DFT-PBEsol run on cubic SrSnO3 (space group Pm-3m) (remark: doubtful: it includes the strain energy of another functional's geometry) finished: ΔE relative to I4/mcm = 38.03 meV per atom
DFT-PBEsol run on rhombohedral AlBNP (space group R3m, no. 160), +1% biaxial strain parallel to (0001) (remark: without LO-TO splitting) finished: highest phonon wavenumber at q = 0 (without LO–TO splitting) = 851 cm⁻¹
DFT (LDA) run on orthorhombic tantalum niobium oxide (TaNbO5) (space group Pmn21, no. 31), +1.5% biaxial strain parallel to (001) finished: volume per atom = 14 Å³/atom
DFT (LDA) run on In2AlGaSSe3 (space group P3m1) finished: calculated bandgap = 0.5 eV
RPBE run on hexagonal Ba2CsI2P (space group P-6m2, no. 187) (remark: doubtful) finished: hole conductivity effective mass (directional harmonic mean) = 2.129 m_0
DFT-PBEsol run on α-AlF3 (space group R-3c) finished: ε_s = 5 [measured: static permittivity 6]
PET-OMat-S (machine-learned potential) run on trigonal BaO8P2Sn (space group P-3m1, no. 164) (remark: without LO-TO splitting) finished: highest phonon wavenumber at q = 0 (without LO–TO splitting) = 1137 cm⁻¹
DFT-r2SCAN run on CdI2-type Br2Mg, +0.5% biaxial strain parallel to (0001) finished: calculated bandgap = 5.0 eV [measured: unstrained Br2Mg (P-3m1): band gap 8.2 eV]
DFT-PBE run on monoclinic AuInSn3 intermetallic (space group Cc, no. 9), -0.5% biaxial strain parallel to (100) finished: mean density of states in a window of roughly ±0.2 eV centred on E_F = 0.427 states/eV per atom, average in-plane stress (σ_xx + σ_yy)/2 (tensile > 0) = -0.392 GPa
DFT-PBEsol run on RuRhCo2Al4 (space group Pmm2), +0.8% uniaxial strain along [010] finished: volume per atom = 12 Å³/atom
PBE+U run on MnHg2VF10 (space group P21/c) finished: highest spin moment of any atom = 3.860 Bohr magnetons
DFT-PBE run on OsSnO (space group Pmn21), -1.2% biaxial strain in the (001) plane (remark: doubtful: the gap is so narrow that the bands may be crossed or inverted) finished: calculated minimum vertical band gap = 0.194 eV
PBE+D3(BJ) run on rhombohedral Bi4SeTe2 (space group R-3m, no. 166), +1.6% [1-100] uniaxial strain finished: ⟨ε_⊥⟩ = -0.557 %
DFT-PBE run on InS, sheet, +3.2% uniaxial strain in its plane, at right angles to a shortest lattice vector finished: calculated minimum vertical band gap = 1.841 eV
PET-MAD-S 1.6 (machine-learned potential) run on orthorhombic CN2NbV2 (space group Immm, no. 71) finished: G_Hill = 133.6 GPa, polycrystalline Young's modulus (Hill) = 344.1 GPa
PET-OMAD-S (machine-learned potential) run on tetragonal MoO6Se (space group P4/mmm, no. 123), pressure: 2.5 GPa finished: volume per atom = 13 Å³/atom
PET-OMAD-S (machine-learned potential) run on hexagonal C2SiTi (space group P63mc, no. 186), +1% biaxial strain parallel to (0001) finished: energy relative to the unstrained structure = 2.292 meV per atom, average in-plane stress (σ_xx + σ_yy)/2 (tensile > 0) = 3.066 GPa
revPBE run on tetragonal LaLiO7P2 (space group I-4m2, no. 119) finished: calculated bandgap = 0.0 eV
DFT-PBEsol run on tetragonal niobium arsenide (NbAs) (space group I41md, no. 109) finished: lattice constant a = 3.440 angstrom, lattice parameter c = 11.59 angstrom, mass density = 8.126 g/cm^3, mean nearest-neighbour distance = 2.603 angstrom [measured: a = 3.454, c = 11.684 Å (tetragonal, powder, 300 K, synchrotron XRD), density 7.93 g/cm³ (tetragonal)]
PBE+D3(BJ) run on gray selenium (Se), (10-10) plane strained biaxially by -3.6%, remaining dimensions unchanged (remark: doubtful) finished: direction-averaged optical dielectric constant = 27.05 [measured: unstrained Se (gray (trigonal), P3121): electronic permittivity 11.6 (along c, high frequency)]
MACE-MPA-0 (machine-learned potential) run on rhombohedral InNi2O6Sb (space group R3, no. 146), -1% biaxial strain parallel to (0001) finished: energy relative to the unstrained structure = 2.337 meV per atom, average in-plane stress (σ_xx + σ_yy)/2 (tensile > 0) = -3.287 GPa
PET-OMat-S (machine-learned potential) run on hexagonal AuAgCu2In2 intermetallic (space group P-6m2, no. 187) finished: volume per atom = 18 Å³/atom
DFT-PBE run on CaCu5-type Co5Gd, -3% [0001] uniaxial strain finished: net magnetic moment μ = 2.3 Bohr magnetons per atom [measured: unstrained Co5Gd (P6/mmm): saturation moment per atom 0.2 μB]
EAM (force field) run on Pt3Co2Ni (space group Cmmm) finished: G_Hill = 62.57 GPa, polycrystalline Young's modulus (Hill) = 171.9 GPa
DFT-PBEsol run on Y2Sc2InN5 (space group R3m) finished: mass density = 5.921 g/cm^3, mean nearest-neighbour distance = 2.314 angstrom, lattice constant a = 3.314 angstrom, lattice parameter c = 40.03 angstrom, In-site bond length averaged over the 6 nearest neighbours = 2.339 angstrom
optB88-vdW run on WRuIrCo (space group Pmmm), +1.5% uniaxial strain along [100] (remark: without LO-TO splitting) finished: highest phonon wavenumber at q = 0 (without LO–TO splitting) = 223 cm⁻¹
PBEsol+D3 run on sphalerite-type CdTe, +2% biaxial strain parallel to (111) finished: volume per atom = 34 Å³/atom [measured: unstrained CdTe (F-43m): volume 34.01 Å³/atom (diffraction)]
PET-OMat-S (machine-learned potential) run on hexagonal titanium oxide (TiO2) (space group P6222, no. 180), constrained to the GeO2 lattice finished: lowest optical phonon frequency at Γ (imaginary shown as negative) = -199.3 cm⁻¹
DFT (LDA) run on Ga3Te (space group Fm-3m) (remark: doubtful) finished: average v_F = 8.947 10⁵ m/s
PET-OMAD-S+D3(BJ) (machine-learned potential) run on cubic perovskite O3SrZr finished: lowest optical phonon frequency at Γ (imaginary shown as negative) = -80.71 cm⁻¹
DFT-PBE run on tetragonal ordered Ga0.5Al0.5As (space group P-4m2, no. 115) finished: calculated bandgap = 1.2 eV
DFT-PBEsol run on MoGe (space group P213) finished: mean density of states in a window of roughly ±0.2 eV centred on E_F = 0.725 states/eV per atom